[GGA-PBEsol] ordered Ge₀.₅Si₀.₅C (R3m, no. 160), (11-20) in-plane biaxial strain of -3.6%: S-wave velocity of the polycrystalline material = 5.655 km/s, Debye characteristic temperature from elastic data = 842.2 K
[GGA-PBEsol] rock-salt TaC (Fm-3m), +1.6% biaxial strain in the (001) plane (remark: without LO-TO splitting): highest-frequency Γ mode without LO–TO splitting = 583 cm-1
[r²SCAN] Hf₂TaC₃ (P-3m1, no. 164): elastic modulus C33 = 548.9 GPa, elastic modulus C44 = 225.6 GPa, isotropically averaged Drude plasma energy = 5.263 eV, intraband plasma frequency ω_p (E ∥ ab) = 5.382 eV, ω_p ∥ c = 5.018 eV, orientationally averaged ρλ figure of merit = 14.03 10⁻¹⁶ Ω m²
[r²SCAN] Hf2TaC2N (P-3m1) (remark: without LO-TO splitting): highest-frequency Γ mode without LO–TO splitting = 640 cm-1
[GGA-PBEsol] ordered PtTe₀.₅S₀.₅ (Fmmm, no. 69) (remark: doubtful: the cell and its end members may not have kept one structure): excess enthalpy over a mechanical mixture of P42/mmc PtS and P42/mmc PtTe = 115.4 meV/atom
[GGA-PBEsol] RuAlN₂ (P-4m2, no. 115): elastic modulus C12 = 120.2 GPa, elastic modulus C13 = 217.3 GPa, elastic modulus C33 = 410.1 GPa, elastic modulus C44 = 88.41 GPa, maximum local spin moment = 0.312 μB, VRH Poisson's ratio = 0.357
[LAK] C49 titanium disilicide (remark: doubtful: it includes the strain energy of another functional's geometry): formation energy from the elements = -0.42 eV atom⁻¹; vs experimental value: TiSi2 (Fddd): formation enthalpy = -170 kJ/mol (give or take 0.029, by high-temperature calorimetry)
[LDA] rhodium (Fm-3m, no. 225): electronic density of states near the Fermi level (within about 0.4 eV) = 1.344 states/eV per atom
[GGA-PBEsol] rock-salt titanium nitride (Fm-3m, no. 225), +3.6% uniaxial strain parallel to [001]: volume = 9.5 A^3/atom; vs experimental value: unstrained TiN (Fm-3m): volume = 9.51 Å³/atom (diffraction)
[r2SCAN+rVV10+SOC] Hf₂MoNbN₄ (I-4m2, no. 119): electronic density of states near the Fermi level (within about 0.2 eV) = 0.517 states/eV per atom
[GGA-PBEsol] B19 MoIr (Pmma): electronic density of states near the Fermi level (within about 0.2 eV) = 0.670 states/eV per atom, Fermi velocity averaged over the Fermi surface = 5.757 10⁵ m/s, isotropically averaged Drude plasma energy = 6.975 eV, orientationally averaged ρλ figure of merit = 6.665 10⁻¹⁶ Ω m²
[PET-OMAD-S (machine-learned potential)] cubic aluminum antimonide, at 1 GPa: volume = 28.6 A^3/atom; vs experimental value: AlSb (F-43m) at ambient pressure: volume = 28.86 Å³/atom (diffraction)